Calculated properties

With r²SCANh, we obtain for Ba$_{8}$MgZn$_{15}$O$_{24}$ (Fmm2, no. 42) an average volume per atom of 13.2 Å3/atom.

Calculations on RbCuO (I4/mmm, no. 139) with r²SCAN+rVV10 yield an average volume per atom of 21.2 Å3/atom. Experimentally, it has a volume of 22.04 Å³/atom (diffraction).

With r²SCAN, we obtain for Ti$_{3}$NbC (C2/m, no. 12) an average volume per atom of 14.9 Å3/atom.

With r²SCAN, we obtain for Y$_{4}$ZrRh$_{5}$ (P4/mmm, no. 123) an average volume per atom of 19.5 Å3/atom.

With r²SCAN+U+rVV10, we obtain for CuCdVO$_{4}$ (Cmcm, no. 63) an average volume per atom of 12.4 Å3/atom. Experiment gives it a volume of 12.72 Å³/atom (diffraction).

With r²SCAN, we obtain for Ba2TaO4 (I4/mmm) an average volume per atom of 16.0 Å3/atom.

With r²SCAN+U, we obtain for wolframite-type MgMoO$_{4}$ an average volume per atom of 10.9 Å3/atom. In the lab, MgMoO4 (C2/m) shows a volume of 13.23 Å³/atom (293 K, diffraction).

Calculations on Cr$_{7}$Tc (R-3m, no. 166) with r²SCAN yield an average volume per atom of 12.9 Å3/atom.

Calculations on AgZn$_{2}$GaS$_{4}$ (I-42m, no. 121) with r²SCAN+rVV10 yield an average volume per atom of 20.2 Å3/atom.

With HSE, we obtain for NaScSi$_{2}$O$_{6}$ (C2/c, no. 15) an average volume per atom of 11.5 Å3/atom. Experimentally, NaScSi2O6 (C2/c) has a volume of 11.38 Å³/atom (diffraction).

With HSE, we obtain for Zn$_{2}$AlPN$_{4}$ (I-4, no. 82) an average volume per atom of 10.4 Å3/atom.

Calculations on Sr2ReN3 (Cmce) (no spin) with r²SCAN yield an average volume per atom of 17.1 Å3/atom.